Calculated properties

Calculations on Sc2V2O7 (space group Fd-3m) with hybrid DFT (HSE06) yield a volume of 10 Å3/atom. With HSE06+D3, we obtain for BaAgCuTe2 (space group P4/nmm) a volume of 26 Å3/atom. Calculations on Ta4WMo2As2 (space group I4/mmm) with r²SCAN+rVV10 yield a volume of 17 Å3/atom. Measurements on TiIr (P4/mmm) find a volume of 15.21 Å³/atom (diffraction). Calculations on TiIr (space group P4/mmm) with DFT (r2SCAN) yield a volume of 15 Å3/atom. Calculations on GaTaO4 (space group I41md) with DFT (r2SCAN) yield a volume of 11 Å3/atom. With r²SCAN+rVV10, we obtain for NbXeF7 (space group P21/c) a volume of 17 Å3/atom. Calculations on Sc4Cr5MoO24 (space group Cmm2) with r²SCAN+rVV10 yield a volume of 13 Å3/atom. With DFT (r2SCAN), we obtain for Ho5Tm3Ir2Ga2 (space group F-43m) a volume of 24 Å3/atom. Experiment gives MnO2 (P42/mnm) a volume of 9.25 Å³/atom (diffraction). With r²SCAN+U, we obtain for MnO2 (space group Pnnm) a volume of 10 Å3/atom. Calculations on Na2Mo3S4 (space group P-1) with DFT (r2SCAN) yield a volume of 18 Å3/atom. Calculations on CaTbGaTe4 (space group Pnma) with r²SCAN+rVV10 yield a volume of 35 Å3/atom. With DFT (r2SCAN), we obtain for NiBe16Si16As32 (space group P1) a volume of 19 Å3/atom. Calculations on LaCu16Ga8Al7Te32 (space group P-4) with HSEsol yield a volume of 27 Å3/atom. Calculations on InSnNb2S4 (space group R-3m) with r²SCAN+rVV10 yield a volume of 21 Å3/atom. Calculations on InSe (space group P-3m1) with r²SCAN+rVV10 yield a volume of 29 Å3/atom. Calculations on ZrIrBe (space group P-62m) with DFT (r2SCAN) yield a volume of 14 Å3/atom. Calculations on PtCdZn2 (space group I4/mmm) with DFT (r2SCAN) yield a volume of 16 Å3/atom. Calculations on Zn2GaS3I (space group Pnma) with HSE06+D3 yield a volume of 23 Å3/atom. With r²SCAN+rVV10, we obtain for MgIn2Sb2Te (space group Cmc21) a volume of 34 Å3/atom. Calculations on LaYCu4 (space group Immm) with DFT (r2SCAN) yield a volume of 19 Å3/atom. With DFT (r2SCAN), we obtain for CaHf6WO16 (space group P1) (no spin) a volume of 12 Å3/atom. Calculations on LiYCo12Ni8AlB6 (space group F-43m) with DFT (r2SCAN) yield a volume of 10 Å3/atom. Calculations on UNi2Zn3 (space group Imm2) with DFT (r2SCAN) yield a volume of 15 Å3/atom. Calculations on LiBe2InTe4 (space group Pmn21) with hybrid DFT (HSE06) yield a volume of 27 Å3/atom. With DFT (r2SCAN), we obtain for BaLaMgAsO6 (space group P42/mmc) a volume of 12 Å3/atom. Calculations on NbRuSi2 (space group Immm) with DFT (r2SCAN) yield a volume of 14 Å3/atom. With DFT (r2SCAN), we obtain for AcRhSi3 (space group C2/m) a volume of 19 Å3/atom. Calculations on CaPbV2O8 (space group C2) with DFT (r2SCAN) yield a volume of 13 Å3/atom. Calculations on Mg3Ag5 (space group P-4m2) (no spin) with DFT (r2SCAN) yield a volume of 18 Å3/atom. Calculations on Ni3Mn2Mo3N8 (space group Cm) with DFT (r2SCAN) yield a volume of 9 Å3/atom. With r²SCAN+rVV10, we obtain for Sc5Te4Se4 (space group P1) a volume of 27 Å3/atom. Calculations on Cu2BeSiSe2S2 (space group P1) with hybrid DFT (HSE06) yield a volume of 18 Å3/atom.